First-principles data

Compound & Symmetry & Case & Theory & Remark & Result & measured \\
\hline
TaScLa₂O₇ & Cmmm, #65 & - & SevenNet-0+D3(BJ) (machine-learned potential) & - & lowest ω_opt(Γ) (< 0 if imaginary) -225.7 1/cm & - \\
Zn₂SSe & R3m, #160 & - & PBE+D3 & - & theoretical direct band gap 1.587 eV & - \\
zinc aluminate spinel & Fd-3m, #227 & - & rSCAN & - & electron effective mass m* 0.37 mₑ & - \\
SnZrHf₂O₈ & C2/m, #12 & - & r²SCAN+rVV10 & doubtful: it includes the strain energy of another functional's geometry & E_form -3.34 eV per atom & - \\
SiGe5N8 & I-4 & - & PBE0 & - & theoretical band-gap energy 4.39 eV & - \\
TiAl3-type Ga₃Ta & - & using the TaAl₃ cell parameters & DFT-PBEsol & - & basal-plane ρλ 31.16 10⁻¹⁶ Ω m²; bulk resistivity × MFP, c direction 34.34 10⁻¹⁶ Ω m² & - \\
Nb₂LiKO₆ & R32, #155 & - & DFT-PBE & - & mean atomic volume 12.4 Å^3/atom & - \\
HfTa₄C₅ (tetratantalum hafnium pentacarbide) & R-3m, #166 & -0.5% (0001) biaxial strain & PET-OMAD-S (machine-learned potential) & - & elastic strain energy 0.794 meV per atom; mean in-plane stress σ∥ (positive = tensile) -2.318 GPa & - \\
Sn₂HfSr₃O₉ & P4/mmm, #123 & - & DFT-r2SCAN & - & mass density 6.704 g/cc; average distance from each atom to its closest neighbor 2.203 Å; a-axis lattice constant 4.086 Å; unit-cell parameter c 12.21 Å; average Sn-site bond length (6 nearest neighbors) 2.038 Å & - \\
Ga3AlN4 & P3m1 & +1% uniaxial strain along [0001] & DFT-PBE & - & a-axis lattice constant 3.190 Å; unit-cell parameter c 10.49 Å; mass density 5.248 g/cc; average distance from each atom to its closest neighbor 1.946 Å; minimum distance from N to its nearest neighbors 1.916 Å; longest N bond length in the first coordination shell 1.995 Å & - \\
Nb₂SrPbO₆ & P4/mmm, #123 & -1.2% (001) biaxial strain & PET-OMAD-S (machine-learned potential) & - & elastic strain energy 4.571 meV per atom; mean in-plane stress σ∥ (positive = tensile) -4.753 GPa & - \\
FeCu₂H₆ & Fm-3m, #225 & - & DFT-PBE & - & total magnetic moment per atom 0.15 μB/atom & - \\
rutile SnO2 & P42/mnm & +1.5% uniaxial strain along [001] & SevenNet-0 (machine-learned potential) & - & elastic strain energy 2.102 meV per atom; uniaxial stress (tension positive) 3.560 GPa & - \\
NiCo₂Pt & P4/mmm, #123 & using the FeCo₂Ni cell parameters & DFT-PBE & - & density of electronic states g(E) within roughly 0.2 eV on either side of the Fermi level 0.976 states/eV per atom; ⟨vF⟩ 3.512 10⁵ m/s; near-EF spin polarization -55.59 %; largest atomic spin magnetic moment 1.708 μ_B; intraband plasma frequency ωp (isotropic average) 6.885 eV; Drude plasma frequency for light polarized in the basal plane 6.823 eV & - \\
Al (aluminium) & - & initial space group I4/mmm & revPBE+D3(BJ) & - & density of electronic states g(E) within roughly 0.2 eV on either side of the Fermi level 0.366 states/eV per atom; ⟨vF⟩ 14.64 10⁵ m/s; GH 46.28 GPa; E_VRH 119.2 GPa; c11 145.5 GPa; c12 67.74 GPa & shear modulus = 25.5 GPa (polycrystal, 293 K), Young's modulus = 70 GPa (thin rod), C11 = 107 GPa (fcc, single crystal), C12 = 60.41 GPa (single crystal, 300 K) \\
NiTe2 & P-3m1 & on the lattice of PdTe2 & WC & - & theoretical band-gap energy 0.00 eV & unstrained NiTe2 (P-3m1): band gap = 0 eV (a metal, no gap) \\
Ga₂PCl & R3m, #160 & - & rSCAN & doubtful: it includes the strain energy of another functional's geometry & E_form -0.40 eV per atom & - \\
Cd₃SnSe₂Te₂ & P4mm, #99 & - & r²SCAN+rVV10 & - & density of electronic states g(E) within roughly 0.2 eV on either side of the Fermi level 0.174 states/eV per atom & - \\
AgGaTe₂ (silver gallium ditelluride) & I-42d, #122 & - & DFT-r2SCAN & - & mass density 5.862 g/cc; average distance from each atom to its closest neighbor 2.678 Å; a-axis lattice constant 6.356 Å; unit-cell parameter c 12.14 Å; average Te-site bond length (4 nearest neighbors) 2.713 Å & density = 6.05 g/cm³ (chalcopyrite, X-ray), a = 6.301, c = 11.96 Å (chalcopyrite, 298 K) \\
In₅Ag₇ & Imm2, #44 & +0.8% [100] uniaxial strain & DFT-PBEsol & - & longest Ag bond length in the first coordination shell 3.169 Å; avg. transverse strain εT -0.227 % & - \\
BiMgK & P4/nmm, #129 & - & DFT-r2SCAN & - & GH 14.43 GPa; E_VRH 35.59 GPa; c11 53.17 GPa; c12 6.69 GPa; c13 12.27 GPa & - \\
GaN (gallium(III) nitride) & - & +3% biaxial strain in (11-20), no Poisson relaxation & PBE+D3 & - & lowest ω_opt(Γ) (< 0 if imaginary) 130.2 1/cm & - \\
L12 CuAu₃ & - & - & PET-OMat-S (machine-learned potential) & - & lowest ω_opt(Γ) (< 0 if imaginary) 75.31 1/cm & - \\
VTaO₅ & P2₁/m, #11 & - & PBE+D3(BJ) & - & minimum distance from O to its nearest neighbors 1.583 Å; longest O bond length in the first coordination shell 2.112 Å & - \\
calcite-type gallium orthoborate & - & -1% [1-100] uniaxial strain & DFT (LDA) & - & theoretical band-gap energy 4.11 eV & - \\
In₈P₃As₅ & Pm, #6 & Pm ordered phase, 46% dissimilar pairs & GFN1-xTB (tight binding) & - & lowest ω_opt(Γ) (< 0 if imaginary) 16.81 1/cm & - \\
MoHfN₂ & P-6m2, #187 & - & DFT-PBE & - & lowest ω_opt(Γ) (< 0 if imaginary) 88.20 1/cm & - \\
NbCd₂ & Fddd, #70 & using the Mg₂Nb cell parameters & DFT (LDA) & - & density of electronic states g(E) within roughly 0.4 eV on either side of the Fermi level 0.701 states/eV per atom & - \\
Al₄As₃Sb & Cm, #8 & - & DFT-PBEsol & - & lowest ω_opt(Γ) (< 0 if imaginary) 53.45 1/cm & - \\
Na₆SbBi & P-6m2, #187 & -1% [0001] uniaxial strain & DFT-PBEsol & - & mean atomic volume 29.4 Å^3/atom & - \\
TiSiC₂ & R3m, #160 & - & DFT-r2SCAN & without LO-TO splitting & highest Γ-point phonon frequency 767 1/cm & - \\
NaAsF₆ (sodium hexafluoroarsenate(V)) & R-3, #148 & - & PBE+D3 & - & mean atomic volume 13.9 Å^3/atom & - \\